[PET-OMat-S (machine-learned potential)] NaMgVO4 in Cmcm: K_0 = 82 GPa
[PET-OMat-S (machine-learned potential)] SnSi3O8 in R3m: volume = 20 Å^3/atom
[DFT-PBEsol] InSc4N5 in R-3m: heat of formation = -1.6 eV/atom
[DFT-r2SCAN] Ga2NP in P3m1, uniaxial strain ε = -1.2% along [0001]: density of electronic states g(E) within roughly 0.2 eV on either side of the Fermi level = 0.059 states/eV per atom, ΔE vs. the undeformed cell = 1.778 meV/atom, axial stress under uniaxial loading (tensile positive) = -3.045 GPa
[PET-MAD-S 1.6 (machine-learned potential)] MoW3 in Fm-3m, +2% isotropic strain within the (001) plane: volume = 16 Å^3/atom
[PET-MAD-S 1.6 (machine-learned potential)] W2MoGe3Si3 in I4mm, -1% isotropic strain within the (001) plane: ΔE vs. the undeformed cell = 3.713 meV/atom, direction-averaged in-plane stress σ_ip (positive for tension) = -4.260 GPa
[PBE+D3(BJ)] Ga4Se3S in P3m1: single-crystal elastic constant C13 = 10.13 GPa, single-crystal elastic constant C33 = 39.39 GPa, single-crystal elastic constant C44 = 9.47 GPa, VRH Poisson's ratio = 0.246
[DFT-PBE] CoAgCu in P3m1: density of electronic states g(E) within roughly 0.4 eV on either side of the Fermi level = 0.856 states/eV per atom, largest atomic spin magnetic moment = 1.804 μ_B
[PET-OMat-S (machine-learned potential)] Ba2RuTaO6 in P4/mmm: arithmetic mean of the Voigt and Reuss shear moduli = 87.65 GPa, modulus of elasticity (Hill average) = 221.9 GPa, single-crystal elastic constant C11 = 292.4 GPa, single-crystal elastic constant C12 = 118.5 GPa, single-crystal elastic constant C13 = 78.35 GPa, single-crystal elastic constant C33 = 289.4 GPa
[HSE06@PBE] wurtzite AlP in P63mc: calculated minimum direct band gap = 3.226 eV [experiment: AlP (cubic, F-43m): smallest direct gap 3.6 eV (4.2 K, at Γ point)]
[DFT-PBEsol] CeAg2Ga2 in I4/mmm: heat of formation = -0.3 eV/atom
[DFT-PBEsol] AgCuTa2O6 in R32: mass density = 9.143 g/cc, average nearest-neighbour interatomic distance = 2.024 Å, cell length a = 5.308 Å, cell length c = 14.05 Å, average distance from the Ag site to its 3 nearest neighbors = 2.255 Å
[SevenNet-0 (machine-learned potential)] zinc-blende CdTe in F-43m, -2% biaxial strain in the (001) plane (remark: without LO-TO splitting): maximum zone-center phonon frequency (no LO-TO splitting) = 132 1/cm [experiment: unstrained CdTe (F-43m): highest zone-centre phonon 141 cm⁻¹ (Raman scattering)]
[DFT-PBEsol] TaN in P-62m, +3% isotropic strain within the (0001) plane: volume = 12 Å^3/atom [experiment: unstrained TaN (P-62m): volume 11.34 Å³/atom (diffraction)]
[revTPSS] PbCdSSe in R3m, +2% uniaxial strain along [0001]: calculated band gap E_g = 0.8 eV
[DFT-r2SCAN] SnSi5Ge6 in C2: lowest zone-centre optic mode frequency (negative when imaginary) = 81.82 1/cm
[DFT-r2SCAN] YLuAlN3 in Imm2, at a pressure of 4 GPa: calculated minimum direct band gap = 1.658 eV
[PBE+D3(BJ)] InSbTe4 in Cmmm: density of electronic states g(E) within roughly 0.2 eV on either side of the Fermi level = 0.903 states/eV per atom
[DFT-r2SCAN] RuCo2NiSi8 in C2/m, +2% isotropic strain within the (100) plane: density of electronic states g(E) within roughly 0.4 eV on either side of the Fermi level = 0.347 states/eV per atom, direction-averaged in-plane stress σ_ip (positive for tension) = 6.157 GPa
[DFT-PBEsol] Mn2SeTe in R3m, spins alternating (0001) planes: mass density = 5.145 g/cc, average nearest-neighbour interatomic distance = 2.481 Å
[DFT-PBEsol] cubic HfH2: volume = 8 Å^3/atom [experiment: HfH2 (I4/mmm): volume 8.77 Å³/atom (diffraction)]
[PET-MAD-S 1.6 (machine-learned potential)] cubic PbTiO3 in Pm-3m: arithmetic mean of the Voigt and Reuss shear moduli = 96.76 GPa, modulus of elasticity (Hill average) = 245.3 GPa, single-crystal elastic constant C11 = 294.5 GPa, single-crystal elastic constant C12 = 116.7 GPa, single-crystal elastic constant C44 = 102.4 GPa, VRH Poisson's ratio = 0.268 [experiment: C11 234 GPa (cubic paraelectric, 783 K), C44 62 GPa (cubic paraelectric, 783 K); PbTiO3 (P4mm): Young's modulus 81 GPa (298 K); PbTiO3 (perovskite, P4mm): Poisson's ratio 0.2 (ceramic, approximate)]
[DFT-r2SCAN] LiBiSe3 in R-3c: density of electronic states g(E) within roughly 0.2 eV on either side of the Fermi level = 0.574 states/eV per atom
[PBE+D3] MgHgS2 in R3m: conduction-band effective mass = 0.12 m₀